{"compound": "C5H5BrNO4Re", "space_group": "P-1", "system": "P = 2 GPa", "method": "HSE06+D3(BJ)", "volume per atom [A^3/atom]": 11.1, "measured": "C5H5BrNO4Re (P-1) at ambient pressure: volume 12.58 Å³/atom (293 K, diffraction)"}
{"compound": "MgGeN2", "space_group": "R-3m", "method": "SevenNet-0 (machine-learned potential)", "volume per atom [A^3/atom]": 9.9}
{"compound": "ScSb", "space_group": "P213", "method": "rev-vdW-DF2", "volume per atom [A^3/atom]": 23.4, "measured": "ScSb (Fm-3m): volume 25.14 Å³/atom (diffraction)"}
{"compound": "Zr3Ni3Al2Ga", "space_group": "Amm2", "method": "MACE-MPA-0 (machine-learned potential)", "volume per atom [A^3/atom]": 16.0}
{"compound": "NaAg2LaP2", "space_group": "P-3m1", "method": "DFT (r2SCAN)", "volume per atom [A^3/atom]": 21.0}
{"compound": "SrRu2Se6", "space_group": "P-31m", "method": "LAK", "volume per atom [A^3/atom]": 23.8}
{"compound": "Ti4Mg3", "space_group": "I4/mmm", "method": "MACE-MPA-0 (machine-learned potential)", "volume per atom [A^3/atom]": 19.1}
{"compound": "SnGe2C3Si2", "space_group": "P1", "system": "-1.2% biaxial strain in the (001) plane", "method": "hybrid DFT (HSE06)", "volume per atom [A^3/atom]": 14.0}